Calculations on W2Sr3O9 (R-3m, rhombohedral) with DFT (r2SCAN) yield a me* of 0.79 m0.

Calculations on InIrY2 (P4/mmm, tetragonal) with DFT-PBEsol yield a cell volume per atom of 22.7 Å3/atom.

Calculations on Hg2Mg2S2SeTe (Cm, monoclinic) with HISS yield a cell volume per atom of 27.1 Å3/atom.

Calculations on HgMgLi2Sb2 (P-4m2, tetragonal) with DFT (r2SCAN) yield an orientation-averaged phonon thermal conductivity at 300 K of 1.463 W m-1 K-1, a phonon thermal conductivity perpendicular to the c-axis at 300 K of 1.603 W m-1 K-1, a lattice thermal conductivity parallel to c (300 K) of 1.181 W m-1 K-1 and a Tr(κL)/3 at 300 K with zero isotopic mass variance of 1.478 W m-1 K-1.

Calculations on Ga3NPAs (P3m1, trigonal) (at 5 GPa) with DFT-PBEsol (remark: doubtful) yield an electron-phonon resistivity at 300 K of 75.6 μΩ·cm.

Calculations on Pb3HgSe3Te (R3m, rhombohedral) (at 2 GPa) with DFT (r2SCAN) (remark: without LO-TO splitting) yield a highest phonon wavenumber at q = 0 (without LO–TO splitting) of 154 1/cm.

With LAK, we obtain for RhCaO6Cl (P312, trigonal) a cell volume per atom of 11.8 Å3/atom.

With DFT (LDA), we obtain for CuGaSe2 (CGSe) (P3m1, trigonal) an E_form of -0.39 eV per atom. In the lab, CuGaSe2 (I-42d) shows a formation enthalpy of -316.6 kJ/mol.

Calculations on SnTiS3Se (C2/m, monoclinic) with DFT (LDA) yield a DOS within ~0.4 eV of EF of 0.304 states/eV per atom.

Calculations on Ga4NPAs2 (P-42m) with DFT (r2SCAN) yield a cell volume per atom of 18.8 Å3/atom.

Calculations on SrMgPt2Sn (I-4m2) with PET-MAD-S 1.6 (machine-learned potential) yield a modulus of rigidity (Hill average) of 29.80 GPa, a Hill Young's modulus EH of 79.81 GPa, a C11 of 114.4 GPa, a C12 of 54.48 GPa, a C13 of 71.74 GPa and a C33 of 126.8 GPa.

With DFT (r2SCAN), we obtain for ZnScPO (R-3m, rhombohedral) a theoretical lowest direct bandgap of 1.249 eV.

Calculations on CoFeTaSi (F-43m, cubic) with BEEF-vdW yield a net magnetization of 0.50 μB/atom.

Calculations on Cu2Rb2SSe (Amm2, orthorhombic) with hybrid DFT (HSE06) yield a theoretical band gap of 2.67 eV.

Calculations on MgBa2S2I2 (I4/mmm, tetragonal) with SevenNet-0 (machine-learned potential) yield a compression modulus of 28 GPa.

With DFT-PBEsol, we obtain for SrAlInSnO6 (R3) (+1% biaxial strain in the (11-20) plane) an elastic strain energy of 1.769 meV/atom and an average in-plane stress (σxx + σyy)/2 (tensile > 0) of 1.940 GPa.

Calculations on wurtzite CdS (P63mc) (+1.5% shear strain between [0001] and [1-100]) with WC yield an elastic strain energy of 0.263 meV/atom and a σ_shear of 0.224 GPa.

Calculations on Al2SSe2 (Imm2, orthorhombic) with rev-vdW-DF2 yield a softest optical mode frequency at q = 0 (negative if unstable) of 90.00 1/cm, an orientation-averaged phonon thermal conductivity at 300 K of 11.21 W m-1 K-1 and a Tr(κL)/3 at 300 K with zero isotopic mass variance of 11.69 W m-1 K-1.

Calculations on AlMnF5 (Immm, orthorhombic) (+2.4% biaxial strain in the (100) plane) with hybrid DFT (HSE06) yield a cell volume per atom of 12.8 Å3/atom. Experiment gives unstrained AlMnF5 (Cmcm) a volume of 12.03 Å³/atom (diffraction).

With DFT-PBEsol, we obtain for Al5In2As7 (R3m, rhombohedral) a me* of 0.07 m0.

Calculations on MoLuN3 (Ama2, orthorhombic) with DFT (r2SCAN) yield a hole effective mass mh* harmonically averaged over directions of 0.780 m0.

Calculations on Ba3HfZr2O9 (P-3m1) (+3.38% shear strain between [0001] and [11-20]) with evGW0@r²SCAN yield a theoretical lowest direct bandgap of 5.157 eV.

Calculations on Ta3Te (Pm-3n, cubic) with DFT (LDA) yield a cell volume per atom of 17.7 Å3/atom.

Calculations on FeMnSe2 (P-4m2, tetragonal) with PBEsol+DMFT yield a theoretical band gap of 0.00 eV.